{"formula": "B2 TiCo", "sg": "Pm-3m, no. 221", "case": "-1.5% [111] uniaxial strain", "xc": "DFT (LDA)", "remark": "doubtful", "volume per atom [A^3/atom]": 12.2}
{"formula": "La2TiRuO6", "sg": "P4/mmm, no. 123", "xc": "DFT (r2SCAN)", "volume per atom [A^3/atom]": 12.3}
{"formula": "Pb2SeTe", "sg": "R-3m, no. 166", "xc": "MACE-MPA-0 (machine-learned potential)", "volume per atom [A^3/atom]": 32.8}
{"formula": "W2MoO9", "sg": "Cmmm", "case": "+1.2% biaxial strain in the (001) plane", "xc": "DFT-PBEsol", "volume per atom [A^3/atom]": 15.4}
{"formula": "CsCl-type LiAg", "experiment": "volume = 15.90 Å³/atom (diffraction)", "xc": "DFT (r2SCAN)", "volume per atom [A^3/atom]": 15.5}
{"formula": "ZB indium monophosphide", "experiment": "volume = 25.41 Å³/atom (diffraction)", "xc": "PET-MAD-S 1.6 (machine-learned potential)", "volume per atom [A^3/atom]": 25.7}
{"formula": "WMoS2Se2", "sg": "Cm", "xc": "PBE+D3(BJ)", "volume per atom [A^3/atom]": 18.6}
{"formula": "BIBO (BIBO)", "case": "-2.4% [001] uniaxial strain", "experiment": "unstrained BiB3O6 (C2): volume = 11.13 Å³/atom (diffraction)", "xc": "PET-OMAD-S (machine-learned potential)", "volume per atom [A^3/atom]": 11.4}
{"formula": "PbSe (lead monoselenide)", "sg": "Cmcm, no. 63", "experiment": "PbSe (Fm-3m): volume = 28.67 Å³/atom (298 K, diffraction)", "xc": "r2SCAN+rVV10", "volume per atom [A^3/atom]": 28.5}
{"formula": "demicheleite-(Br) (BiSBr)", "sg": "Pnma", "case": "+3% biaxial strain in the (100) plane", "experiment": "unstrained BiSBr (Pnma): volume = 26.00 Å³/atom (diffraction)", "xc": "PBE+D3(BJ)", "volume per atom [A^3/atom]": 27.7}
{"formula": "Li2MgI4", "sg": "P-42m, no. 111", "xc": "PET-OMAD-S (machine-learned potential)", "volume per atom [A^3/atom]": 35.1}
{"formula": "cubic barium titanium oxide", "sg": "Pm-3m, no. 221", "experiment": "volume = 13.61 Å³/atom (diffraction)", "xc": "PET-MAD-S 1.6 (machine-learned potential)", "volume per atom [A^3/atom]": 12.7}
{"formula": "ZrTiNbN3", "sg": "Imm2, no. 44", "case": "+1.6% (001) biaxial strain", "xc": "RPBE", "volume per atom [A^3/atom]": 11.3}
{"formula": "GaAl3N4", "sg": "P-43m, no. 215", "case": "-0.8% (001) biaxial strain", "xc": "PET-OMat-S (machine-learned potential)", "volume per atom [A^3/atom]": 10.8}
{"formula": "galena (lead sulphide)", "sg": "Fm-3m, no. 225", "case": "+1% (001) biaxial strain", "experiment": "unstrained PbS (Fm-3m): volume = 25.91 Å³/atom (150 K, diffraction)", "xc": "PET-OMat-S (machine-learned potential)", "volume per atom [A^3/atom]": 27.5}
{"formula": "BaZrPb2O7", "sg": "Imma, no. 74", "xc": "DFT-PBE", "volume per atom [A^3/atom]": 15.3}
{"formula": "Ag2InGaSe4", "sg": "Ama2, no. 40", "xc": "DFT-PBE", "volume per atom [A^3/atom]": 27.7}
{"formula": "Li3In", "sg": "Fm-3m, no. 225", "case": "-3% [110] uniaxial strain", "xc": "SevenNet-0 (machine-learned potential)", "volume per atom [A^3/atom]": 18.5}
{"formula": "2H-copper(I) aluminate", "experiment": "volume = 9.99 Å³/atom (diffraction)", "xc": "DFT-PBEsol", "volume per atom [A^3/atom]": 9.9}
{"formula": "Ni2Cu5", "sg": "R-3m, no. 166", "case": "-2.4% (0001) biaxial strain", "xc": "MEAM (force field)", "volume per atom [A^3/atom]": 11.1}
{"formula": "HfTiGe2O8", "sg": "Pm, no. 6", "xc": "DFT-PBEsol", "volume per atom [A^3/atom]": 16.8}
{"formula": "ZrSnS3Se", "sg": "P3m1, no. 156", "xc": "rev-vdW-DF2", "volume per atom [A^3/atom]": 23.6}
{"formula": "Cu3In2AlO6", "sg": "C2/m, no. 12", "case": "at 12 GPa", "xc": "DFT-PBE", "volume per atom [A^3/atom]": 11.9}
{"formula": "HfSi2C3", "sg": "I-4m2, no. 119", "xc": "DFT (r2SCAN)", "volume per atom [A^3/atom]": 12.1}